Simulation summary

compound, symmetry, system, method, formation energy [eV/atom], expt.
β-TeO2, -, -, DFT (r2SCAN), -1.1, formation enthalpy = -77.1 kcal/mol (tellurite)
NdTiO2N, P21/c, no spin, DFT (r2SCAN), -2.9, -
H1 I1 In2 Se3, Cm, -, r2SCAN+rVV10, -0.4, -
thallium chromium oxide Tl2Cr2O7, P-1, -, r2SCAN+rVV10, -1.6, -
Cl2 Na2 Pb1 S1, I4/mmm, -, DFT (r2SCAN), -1.6, -
pyrite-type OsO2, -, -, DFT (r2SCAN), -1.0, "OsO2 (P42/mnm): formation enthalpy = -295.8 kJ/mol, or -1.022 eV/atom (298.15 K, solid-electrolyte emf with DSC heat capacity)"
rubidium gallium bromide RbGaBr3, R-3, -, r2SCAN+rVV10, -1.4, -
KCu4S3, P4/mmm, -, r2SCAN+rVV10, -0.5, -
orthorhombic RbH2AsO4, -, -, DFT (r2SCAN), -1.5, -
sodium tin telluride Na12Sn2Te3, P-3m1, -, DFT (r2SCAN), -0.7, -
Cu-In-Ga compound Cu3In2Ga, P6/mmm, -, DFT (PBEsol), 0.0, -
HBO2, P21, -, DFT (r2SCAN), -2.0, "HBO2 (phase not stated): formation enthalpy = -794.25 kJ/mol, or -2.058 eV/atom (298.15 K)"
cubic perovskite LiSrH3, -, -, DFT (PBEsol), -0.6, -
Ag2 Ba1 Ge1 S4, I-42m, -, DFT (r2SCAN), -0.9, -
cesium fluoride CsF3, R-3m, -, DFT (r2SCAN), -1.6, -
B2 NiSi, -, -, DFT (r2SCAN), -0.2, NiSi (Pnma): formation enthalpy = -20.6 kcal/mol (298 K)